1. In3P2As (P63mc): DFT-HSE06 calculated lowest direct band-gap energy E_dir 1.082 eV
2. Rb2KTcO4 (I-4): DFT-HSE06 calculated lowest direct band-gap energy E_dir 2.637 eV
3. (100)-oriented Zn5S4Te surface (I-4), film thickness 17.4 Å: DFT-r2SCAN calculated lowest direct band-gap energy E_dir 2.125 eV
4. Ba4SbTe2Br (I4/mmm), (100) surface, 6.9 Å film: SCAN calculated lowest direct band-gap energy E_dir 1.269 eV
5. In2TeSe (Cm): HISS calculated lowest direct band-gap energy E_dir 1.899 eV, directional harmonic mean hole mass ⟨1/mh*⟩⁻¹ 0.263 m_0
6. YNbIr2Sb2 (Pmn21): DFT-HSE06 calculated lowest direct band-gap energy E_dir 1.723 eV, directional harmonic mean hole mass ⟨1/mh*⟩⁻¹ 0.501 m_0
7. KCN (Pmmn), (001) surface, 10.5 Å film: N12-SX calculated lowest direct band-gap energy E_dir 6.559 eV
8. (100)-oriented Ba2HgAsBi surface (Cmc21), film thickness 4.8 Å: DFT-HSE06 calculated lowest direct band-gap energy E_dir 1.083 eV
9. (100)-oriented K2MgGeS4 surface (C2), film thickness 7.1 Å: DFT-r2SCAN calculated lowest direct band-gap energy E_dir 3.322 eV
10. β-SrCN2 (R-3m), (10-10) surface, 5.7 Å film: DFT-r2SCAN calculated lowest direct band-gap energy E_dir 1.329 eV
11. Rb2MoO2S2 (C2/c): DFT-HSE06 calculated lowest direct band-gap energy E_dir 3.357 eV
12. WTe2 (P-6m2), nanosheet, 1L nanosheet: rVV10 calculated lowest direct band-gap energy E_dir 1.023 eV
13. (010)-oriented Sr2PdO4 surface (Pbam), film thickness 14.6 Å: DFT-HSE06 calculated lowest direct band-gap energy E_dir 2.345 eV
14. CsGaSe2 (C2/c): vdW-DF3-opt2 calculated lowest direct band-gap energy E_dir 2.290 eV
15. (010)-oriented InGa3N3As surface (Cm), film thickness 7.0 Å: HISS calculated lowest direct band-gap energy E_dir 1.975 eV
16. (010)-oriented PbN3Br surface (Pnma), film thickness 4.2 Å: DFT-PBEsol calculated lowest direct band-gap energy E_dir 2.808 eV
17. (110)-oriented Fr4HfTe4 surface (I-42m), film thickness 16.4 Å: DFT-HSE06 calculated lowest direct band-gap energy E_dir 2.690 eV
18. VMoNbS6 (Cm), nanosheet, 1L nanosheet: DFT (LDA) (remark: doubtful: the gap is so narrow that the bands may be crossed or inverted) calculated lowest direct band-gap energy E_dir 0.133 eV
19. (110)-oriented RbAuC2 surface (P4/mmm), film thickness 15.8 Å: HSE12+SOC calculated lowest direct band-gap energy E_dir 2.942 eV
20. Cs2PtF6 (P-3m1): HSE03 calculated lowest direct band-gap energy E_dir 4.675 eV
21. AlAsSiS (P3m1): evGW0@r²SCAN calculated lowest direct band-gap energy E_dir 3.161 eV
22. KNaZnO2 (C2/c), (001) surface, 8.9 Å film: DFT-HSE06 calculated lowest direct band-gap energy E_dir 2.997 eV
23. trigonal Te (P3121): BLYP (remark: doubtful: the gap is so narrow that the bands may be crossed or inverted) calculated lowest direct band-gap energy E_dir 0.055 eV; vs experiment: band gap 0.33 eV (0 K)
24. AgZn2BO4 (I-42m), (100) surface, 11.8 Å film: HSE03 calculated lowest direct band-gap energy E_dir 1.871 eV
25. Mg2Cd3SeTe4 (R3m): DFT-r2SCAN calculated lowest direct band-gap energy E_dir 1.080 eV
26. rhombohedral BaBiO3 (R-3), (11-20) surface, 12.4 Å film: HSEsol calculated lowest direct band-gap energy E_dir 2.364 eV
27. K4HgP2 (R-3m), (11-20) surface, 5.6 Å film: DFT-r2SCAN calculated lowest direct band-gap energy E_dir 0.808 eV
28. (100)-oriented PbO surface (P212121), film thickness 7.9 Å: HISS calculated lowest direct band-gap energy E_dir 2.954 eV; vs experiment: bulk PbO (P4/nmm): smallest direct gap 2.84 eV (300 K, optical absorption)
29. SrHOBr (P63mc), (11-20) surface, 10.4 Å film: DFT-PBEsol calculated lowest direct band-gap energy E_dir 4.241 eV
30. (010)-oriented ZnSiO3 surface (Pnc2), film thickness 14.4 Å: DFT-HSE06 calculated lowest direct band-gap energy E_dir 4.673 eV
31. Mg2Al2Se3Te2 (P-3m1), sheet, 2 layers: HSE06+D3 calculated lowest direct band-gap energy E_dir 3.045 eV, directional harmonic mean hole mass ⟨1/mh*⟩⁻¹ 0.539 m_0
32. CaAg2GeS4 (I222): DFT-HSE06 calculated lowest direct band-gap energy E_dir 1.745 eV, directional harmonic mean hole mass ⟨1/mh*⟩⁻¹ 0.406 m_0